Compound & Space group & System & Theory & Remark & Calculated band gap [eV] & lab value \\
\hline
hexagonal SnMoS2Se2 & P-6m2 & - & r²SCAN+rVV10 & doubtful: the gap is so narrow that the bands may be crossed or inverted & 0.1 & - \\
Mn4Pd3Pt & P4/mmm & - & HSE06 & not the ground state & 0.0 & - \\
orthorhombic Ba2Y2AgAuSe2Te4 & Amm2 & - & HSE06 & - & 1.3 & - \\
rhombohedral Ge3Sb2S6 & R3m & - & r²SCAN & - & 0.0 & - \\
rhombohedral PdPtF6 (palladium platinum fluoride) & R-3 & uniaxial strain ε = +0.5% along [0001] & r²SCAN & - & 0.0 & - \\
monoclinic Rb2LiIrI4Br2 & C2/m & - & vdW-DF2 & - & 1.2 & - \\
rhombohedral In3Al4P4As3 & R3m & - & HSE06 & - & 1.6 & - \\
monoclinic PbCd2ZnSe4 (lead cadmium zinc selenide) & Pm & (001) biaxial strain, ε = +2.4% & DD-RSH-CAM & - & 1.3 & - \\
Zn3N2 & P63/mmc & - & r²SCAN50 & - & 3.4 & Zn3N2 (cubic anti-bixbyite, Ia-3): band gap 1.2 eV (film, optical transmittance and reflectance) \\
Fr2Na6Te3Se & Fmm2 & - & HSE06 & - & 2.1 & - \\
SrGaTlS4 & P4/nbm & - & HSE06 & - & 2.8 & - \\
monoclinic In2Ge (indium germanide) & C2/m & - & PBEsol & - & 0.0 & - \\
orthorhombic Mg-Al compound MgAl & Pmmm & - & HSE12 & - & 0.0 & MgAl (phase not stated): band gap 0 eV (metallic, no gap) \\
rock-salt PbTe & Fm-3m & +3.6% axial strain along [111] at fixed cross-section & HSE06 & - & 1.0 & unstrained PbTe (rock-salt, Fm-3m): band gap 0.3 eV \\
orthorhombic Cu6SnWSe4S4 & Imm2 & - & TM & - & 0.5 & - \\
InGaZnO4 & R3m & -4.5% uniaxial strain along [11-20] & PBEsol & - & 1.1 & unstrained InGaZnO4 (R-3m): band gap 3.27 eV (powder, optical gap) \\
monoclinic Mg2Si2P3Bi & C2 & - & DD-RSH-CAM & - & 1.4 & - \\
orthorhombic AlPO4 & Cmmm & in the unit cell of AlAsO4 & HSE12 & - & 4.2 & unstrained AlPO4 (phase not stated): optical gap 8.1 eV \\
monoclinic Y-Sc-Au compound YScAu4 & C2/m & - & vdW-DF-cx & - & 0.0 & - \\
orthorhombic YVO4 (yttrium vanadium oxide) & Cmcm & - & GAM & - & 3.2 & YVO4 (I41/amd): band gap 3.7 eV (phosphor host, Eu activated) \\
MgCdZn2Se4 & I-42m & - & PBEsol+D3(BJ) & - & 1.2 & - \\
monoclinic Ba2SrSb2AsP3 & Cm & - & HSE06 & - & 0.0 & - \\
cubic ordered Mg0.75Hg0.25Se & P-43m & in the unit cell of Mg3HgS4 & LMBJ & - & 2.7 & - \\
GaB2P3 & P3m1 & - & SCAN & - & 0.3 & - \\